Computed values

trigonal Ti3CN2 (space group P-3m1); GGA-PBE (remark: without LO-TO splitting); highest optical phonon frequency at Γ 642 cm^-1
orthorhombic PtFeNi6 (space group Cmmm); r²SCAN; density of electronic states g(E) within roughly 0.4 eV on either side of the Fermi level 0.916 states/eV per atom; spin polarisation in the vicinity of the Fermi level -66.35 %; maximum atom-resolved spin moment 3.159 μB
monoclinic Cs2Pb2Cl3Br3 (space group Cm), +0.8% isotropic strain within the (100) plane; LDA; length of lattice vector a 8.012 Å; unit-cell edge length b 8.015 Å; c 11.42 Å; density 4.648 g/cc; ⟨dNN⟩ 2.988 Å; shortest Cl–neighbor distance in the first coordination shell 2.778 Å
Fe3Pt4Ni5 (space group Amm2); PET-OMat-S (machine-learned potential); lowest zone-center optical phonon frequency (negative if imaginary) 70.00 cm^-1
tetragonal Ni2GeSi (space group P4/mmm); GGA-PBE; density of electronic states g(E) within roughly 0.2 eV on either side of the Fermi level 0.567 states/eV per atom; average band velocity magnitude at EF 4.871 10⁵ m/s
hexagonal SrIn2As2 (space group P6_3/mmc), -3.6% uniaxial deformation along [11-20], cell otherwise fixed; GGA-PBEsol; elastic strain energy 11.29 meV atom⁻¹; stress along the uniaxial loading direction (positive for tension) -3.650 GPa
InGaS2, nanosheet, biaxial in-plane strain ε = -0.5%; optB86b-vdW; elastic strain energy 0.558 meV atom⁻¹; average in-plane stress (tensile positive) -0.461 N/m
cubic Co2FeAl (space group Fm-3m); LDA; magnetization M 1.24 μB per atom; vs expt.: saturation moment per atom = 1.24 μB (bulk)
monoclinic Pb2Ge5Si5 (space group Pm); GGA-PBEsol; density 5.268 g/cc; ⟨dNN⟩ 2.436 Å; length of lattice vector a 7.038 Å; unit-cell edge length b 4.092 Å; c 10.05 Å; ∠(a, c) of the conventional cell 90.13 deg
rhombohedral HfCrCN (space group R3m); GGA-PBE; density 9.976 g/cc; ⟨dNN⟩ 2.159 Å; length of lattice vector a 3.162 Å; c 14.79 Å; ⟨d⟩ from the Cr site to its 6 NNs 2.158 Å
Hf2CN (space group P4/mmm), +1% biaxial strain in the (100) plane; GGA-PBE; c 4.635 Å; density 12.95 g/cc; ⟨dNN⟩ 2.302 Å; shortest C–neighbor distance in the first coordination shell 2.302 Å; longest C–X distance (X = first-shell neighbor) 2.317 Å; out-of-plane strain normal to (100) -0.504 %
orthorhombic ZrNiSi2 (space group Pmn2_1), uniaxial [001] strain of -1.5%; PET-OMat-S (machine-learned potential); elastic strain energy 1.322 meV atom⁻¹; stress along the uniaxial loading direction (positive for tension) -1.925 GPa
monoclinic Mo4SSe7 (space group Pm), +1.5% isotropic strain within the (001) plane; PBE+D3(BJ); hole conductivity effective mass (directional harmonic mean) 0.813 mₑ
V2O5 (space group I4/mmm), on the lattice of Ta2O5; revPBE; magnetization M 0.00 μB per atom
monoclinic HfW2N3 (space group P2/m), at 2.5 GPa; GGA-PBE; longest Hf–X distance (X = first-shell neighbor) 2.253 Å; relative change in volume ΔV/V0 -0.776 %
RuCuAl4 (space group I422); GGA-PBE; length of lattice vector a 5.992 Å; c 5.171 Å; density 4.875 g/cc; ⟨dNN⟩ 2.566 Å
monoclinic ZrTiPd2Si4 (space group Pm), (100) in-plane biaxial strain of +2%, no out-of-plane cell relaxation; vdW-DF-C09; density of electronic states g(E) within roughly 0.2 eV on either side of the Fermi level 0.313 states/eV per atom
kyanite (Al2SiO5) (space group P-1); GGA-PBEsol; atomic volume 9.3 Å^3/atom; vs expt.: volume = 9.19 Å³/atom (diffraction)
cubic ScInO3 (space group Pm-3m); MACE-MPA-0 (machine-learned potential); bulk modulus B0 121 GPa
wurtzite ZnS (space group P6_3mc), uniaxial [11-20] strain of -3.6%; GGA-PBEsol; length of lattice vector a 3.791 Å; c 6.252 Å; density 4.270 g/cc; ⟨dNN⟩ 2.305 Å; shortest S–neighbor distance in the first coordination shell 2.305 Å; longest S–X distance (X = first-shell neighbor) 2.317 Å; vs expt.: unstrained ZnS (wurtzite 2H, P63mc): density = 4.09 g/cm³ (X-ray density); unstrained ZnS (wurtzite, P63mc): a = 3.822, c = 6.26 Å (300 K)
orthorhombic TaNb (space group Cmmm), applied [010]–[001] shear of +0.75%; SevenNet-l3i5 (machine-learned potential); lowest zone-center optical phonon frequency (negative if imaginary) 99.77 cm^-1
rhombohedral Ga5PAs2Sb2 (space group R3m); GGA-PBE; formation energy from the elements -0.24 eV per atom
rhombohedral SbNi2AlO6 (space group R3); GGA-PBE; length of lattice vector a 5.097 Å; c 13.66 Å; density 5.870 g/cc; ⟨dNN⟩ 1.970 Å; shortest O–neighbor distance in the first coordination shell 1.901 Å; longest O–X distance (X = first-shell neighbor) 2.111 Å
L12 LaPd3; GGA-PBE; atomic volume 18.9 Å^3/atom; vs expt.: volume = 18.89 Å³/atom (diffraction)
cubic LaSnAlTiO6 (space group F-43m), uniaxial [111] strain of -1%; GGA-PBEsol (remark: doubtful: the cell's symmetry or starting geometry may have kept it from a lower structure); calculated bandgap energy 1.88 eV
monoclinic SnCSi2O8 (space group C2), +3% isotropic strain within the (010) plane; HSE06@PBE; calculated bandgap energy 4.71 eV
rhombohedral AlBP2 (space group R3m); SevenNet-l3i5 (machine-learned potential); single-crystal elastic constant C44 53.42 GPa; ν_VRH 0.288; estimated Vickers hardness (empirical correlation) 7.512 GPa; longitudinal wave speed cL in a polycrystal 7.928 km/s; S-wave velocity of the polycrystalline material 4.323 km/s; θD from the mean sound velocity 575.1 K
Ti3MoSi3Ge (space group Pmm2), -1.2% biaxial strain in the (001) plane; GGA-PBEsol; longest Ge–X distance (X = first-shell neighbor) 2.905 Å; out-of-plane strain normal to (001) 1.323 %
cubic Co3Fe (space group Pm-3m); PET-OMat-S (machine-learned potential) (remark: without LO-TO splitting); highest optical phonon frequency at Γ 284 cm^-1
monoclinic Li2MnF5 (space group C2/c), uniaxial [010] strain of +2%; CHGNet 0.3.0 (machine-learned potential) (remark: not the ground state); atomic volume 11.3 Å^3/atom; vs expt.: unstrained Li2MnF5 (C2/c): volume = 10.62 Å³/atom (diffraction)
trigonal Cd2ZnS3 (space group P3m1), lattice fixed to that of Cd2ZnSe3; GGA-PBE; GH 19.21 GPa; Hill Young's modulus EH 47.16 GPa; single-crystal elastic constant C11 54.67 GPa; single-crystal elastic constant C12 18.03 GPa; single-crystal elastic constant C13 11.61 GPa
orthorhombic TiMoH (space group Amm2); GGA-PBEsol; longest H–X distance (X = first-shell neighbor) 1.830 Å